Calculated properties

r2SCAN+rVV10 run on C14H14N4O6 in P-1, at 1.5 gigapascals finished: volume per atom = 8.0 Å³ per atom [expt.: C14H14N4O6 (P-1) at ambient pressure: volume = 9.08 Å³/atom (100 K, diffraction)]
BLYP run on PbLa2Se3 in P-3m1 finished: volume per atom = 31.6 Å³ per atom
PBEsol run on ordered Zn0.5Hg0.5S0.5Se0.5 in P3m1, biaxially strained by -3% in the (10-10) plane finished: volume per atom = 23.2 Å³ per atom
HISS run on Li4PtO4 in I4/m (remark: doubtful: it relaxed to a cell whose proportions differ from the given one's by over 8%) finished: volume per atom = 10.2 Å³ per atom
PET-OMAD-S (machine-learned potential) run on Ba2BiCl in R-3m finished: volume per atom = 39.4 Å³ per atom
HISS run on rutile-type IrO2 finished: volume per atom = 10.3 Å³ per atom [expt.: volume = 10.68 Å³/atom (diffraction)]
PBEsol run on HfScCu2Si2 in P2_1/m finished: volume per atom = 15.0 Å³ per atom
r2SCAN+D3(BJ) run on C6H6BrNO in P2_1 finished: volume per atom = 10.5 Å³ per atom [expt.: volume = 11.13 Å³/atom (293 K, diffraction)]
HSE06 run on TiNbNi2Cu in Ama2 finished: volume per atom = 13.7 Å³ per atom
PBEsol run on Y2Nb3VGe4 in C222 finished: volume per atom = 18.5 Å³ per atom
PBEsol run on Mn4Hg2SeTe5 in Cm finished: volume per atom = 30.6 Å³ per atom
r²SCAN run on ordered NiZr0.5Ti0.5 in C2/m, at 2.5 gigapascals finished: volume per atom = 14.8 Å³ per atom
rVV10 run on C5H8F4N2O in C2/c, at 0.5 GPa finished: volume per atom = 8.4 Å³ per atom [expt.: C5H8F4N2O (C2/c) at ambient pressure: volume = 9.04 Å³/atom (93 K, diffraction)]
GFN1-xTB (tight binding) run on Sn in P6_3/mmc finished: volume per atom = 34.5 Å³ per atom [expt.: Sn (I41/amd): volume = 27.06 Å³/atom (298 K, diffraction)]
r²SCAN run on Nb4CdGaC2 in P-6m2 finished: volume per atom = 15.2 Å³ per atom
rev-vdW-DF2 run on Pt3ZrTeSe7 in P3m1, uniaxial [11-20] strain of +1.5% finished: volume per atom = 22.6 Å³ per atom
LDA run on CoRu2Sb in Fm-3m finished: volume per atom = 13.9 Å³ per atom
r2SCAN+D3(BJ) run on Ag2TeCl6 in R-3, biaxially strained by +1% in the (11-20) plane finished: volume per atom = 25.2 Å³ per atom
HSE06+D3 run on C2Cl2FNS in P2_12_12_1, biaxially strained by +1.2% in the (001) plane finished: volume per atom = 21.2 Å³ per atom [expt.: unstrained C2Cl2FNS (P212121): volume = 20.56 Å³/atom (193 K, diffraction)]
BEEF-vdW run on ordered In0.5Ga0.5Bi in P3m1 finished: volume per atom = 38.1 Å³ per atom
r²SCAN run on Sc4AgGa2In in R-3m, at 8 gigapascals finished: volume per atom = 18.5 Å³ per atom
r²SCAN run on ordered In0.3Ga0.1Al0.6As0.6Sb0.4 in C2 finished: volume per atom = 27.1 Å³ per atom
PBEsol run on LaCu3As2 in P-3m1 finished: volume per atom = 16.8 Å³ per atom
PBEsol run on AgPd4NiSn2 in Amm2 finished: volume per atom = 15.5 Å³ per atom